| Crystal | Symmetry | System | measured | Method | Cell volume per atom [Å³ per atom] |
|---|---|---|---|---|---|
| GeO8Sc4 | C2/m | - | - | r2SCAN | 11.9 |
| BC8 silicon | - | biaxially strained by -0.8% in the (001) plane | unstrained Si (Ia-3): volume 18.26 Å³/atom (diffraction) | GFN1-xTB (tight binding) | 19.9 |
| lead telluride (PbTe) | P63/mmc | - | PbTe (Fm-3m): volume 33.73 Å³/atom (diffraction) | HSE06 | 35.2 |
| hafnium disulfide (HfS2) | Pbca | - | - | PBEsol | 19.0 |
| CsAg3Br4 | Pm-3m | - | - | PET-OMAD-S (machine-learned potential) | 29.2 |
| MoTa2 | C2/m | - | - | LDA | 16.3 |
| fluorite-type nickel disilicide | - | - | volume 13.17 Å³/atom (diffraction) | HSE06 | 13.0 |
| Ba2SrCaS4 | P2/m | - | - | AM05 | 28.5 |